| Formula | System | Functional | Remark | Highest zone-center phonon frequency [cm⁻¹] | measured |
|---|---|---|---|---|---|
| monoclinic indium monoselenide | [010] axis strained uniaxially by +0.75% | PET-OMAD-S+D3(BJ) (machine-learned potential) | without LO-TO splitting | 221 | unstrained InSe (gamma (layered), R3m): highest zone-centre phonon 227 cm⁻¹ (Raman) |